{"compound": "V2InN", "space_group": "R-3m, rhombohedral", "method": "PBEsol+DMFT", "calculated band gap [eV]": 0.00}
{"compound": "As2Se3", "space_group": "C2/m", "system": "+1.5% uniaxial strain along [100]", "method": "r2SCAN+D3(BJ)", "calculated band gap [eV]": 0.78, "experimental value": "unstrained As2Se3 (amorphous): optical gap = 1.75 eV (approximate)"}
{"compound": "ZrMoSi2", "space_group": "P21/m", "method": "HSE06 hybrid DFT", "calculated band gap [eV]": 0.00}
{"compound": "ZrIn3", "space_group": "I4/mmm, tetragonal", "method": "HSEsol", "calculated band gap [eV]": 0.00}
{"compound": "Co2GeS4", "space_group": "I-42m, tetragonal", "method": "PBEsol+SOC", "calculated band gap [eV]": 0.00}
{"compound": "Ca3Sc4O9", "space_group": "R3, rhombohedral", "system": "at the lattice parameters of Sr3Sc4O9", "method": "DFT (PBEsol)", "calculated band gap [eV]": 3.90}
{"compound": "SiC", "space_group": "Pmm2, orthorhombic", "method": "evGW0@PBEsol", "calculated band gap [eV]": 1.27, "experimental value": "SiC (4H polytype, P63mc): band gap = 3.26 eV"}
{"compound": "Mg2PbSnSe4", "space_group": "Pmm2, orthorhombic", "method": "HSE06 hybrid DFT", "calculated band gap [eV]": 1.13}
{"compound": "ordered Hf0.5Ti0.5O2", "space_group": "I4_1md, tetragonal", "method": "DFT (PBEsol)", "calculated band gap [eV]": 2.41, "experimental value": "Hf0.5Ti0.5O2 (orthorhombic, Pbcn): optical gap = 3.42 eV (film, annealed, indirect allowed transition, XPS Hf:Ti 0.38:0.62, optical absorption)"}
{"compound": "BaMg2O3", "space_group": "Immm, orthorhombic", "system": "under 12 GPa", "method": "HSE06 hybrid DFT", "calculated band gap [eV]": 4.72}
{"compound": "Co2WSi2", "space_group": "Fmmm, orthorhombic", "method": "r2SCAN+rVV10", "calculated band gap [eV]": 0.00}
{"compound": "Cu2InGaSe4", "space_group": "I-4", "method": "evGW0@r2SCAN", "calculated band gap [eV]": 0.53}
{"compound": "ScPtPd2", "space_group": "P4/mmm, tetragonal", "system": "under 15 GPa", "method": "WC+SOC", "calculated band gap [eV]": 0.00}
{"compound": "LiIrSe2", "space_group": "P-3m1, trigonal", "method": "HSE06 hybrid DFT", "calculated band gap [eV]": 1.68}
{"compound": "CdHgS2", "space_group": "I-42d", "method": "PBEsol+D3(BJ)", "calculated band gap [eV]": 0.17}
{"compound": "AsP3O4F4", "space_group": "P1, triclinic", "method": "DD-PBE0+SOC", "calculated band gap [eV]": 7.03}
{"compound": "ordered In0.25Ga0.75P", "space_group": "R3m, rhombohedral", "method": "HSE06 hybrid DFT", "calculated band gap [eV]": 1.93}
{"compound": "TlScF6", "space_group": "R-3, rhombohedral", "method": "HISS", "calculated band gap [eV]": 7.49}
{"compound": "BeHg4S3Te2", "space_group": "R3m, rhombohedral", "method": "r2SCAN+D3(BJ)", "calculated band gap [eV]": 0.00}
{"compound": "AlBAs2", "space_group": "R3m, rhombohedral", "system": "-3% uniaxial deformation along [1-100], cell otherwise fixed", "method": "HSE06 hybrid DFT", "calculated band gap [eV]": 0.74}
{"compound": "CuAlSiO4", "space_group": "Imma, orthorhombic", "method": "HSE12s", "calculated band gap [eV]": 2.81}
{"compound": "RuCu3Al4", "space_group": "Cmmm, orthorhombic", "method": "HSE06 hybrid DFT", "calculated band gap [eV]": 0.00}
{"compound": "Cd2Mg3S3Se2", "space_group": "R3m, rhombohedral", "method": "r2SCAN meta-GGA", "calculated band gap [eV]": 2.06}
{"compound": "In4GaP4Sb", "space_group": "Imm2, orthorhombic", "method": "GW (G0W0@r2SCAN)", "calculated band gap [eV]": 0.81}
{"compound": "BaCaAu2Ag2", "space_group": "P-3m1, trigonal", "system": "under 4 GPa", "method": "r2SCAN+D3(BJ)", "calculated band gap [eV]": 0.00}
{"compound": "ScTaP", "space_group": "P4/nmm, tetragonal", "method": "HSEsol+SOC", "calculated band gap [eV]": 0.00}
{"compound": "HgHBr", "space_group": "P1, triclinic", "method": "r2SCAN50", "calculated band gap [eV]": 4.93}
{"compound": "LaY2Al9", "space_group": "R-3m", "method": "HSE06 hybrid DFT", "calculated band gap [eV]": 0.00}
{"compound": "4Hb-TaS2", "system": "(0001) biaxial strain, ε_∥ = +1%, ε_⊥ = 0", "method": "HSE06+D3(BJ)", "calculated band gap [eV]": 0.00}
{"compound": "Li4AgAu3Se4", "space_group": "C2/m", "method": "HSE06 hybrid DFT", "remark": "doubtful: it relaxed to a cell whose proportions differ from the given one's by over 8%", "calculated band gap [eV]": 2.34}
{"compound": "Pd5Al", "space_group": "C2/m, monoclinic", "system": "at the lattice parameters of Pd5Sn", "method": "DFT (PBEsol)", "calculated band gap [eV]": 0.00}
{"compound": "GaAl2Bi3", "space_group": "Imm2, orthorhombic", "system": "at the lattice parameters of GaAl2Sb3", "method": "GW (G0W0@r2SCAN)", "calculated band gap [eV]": 0.47}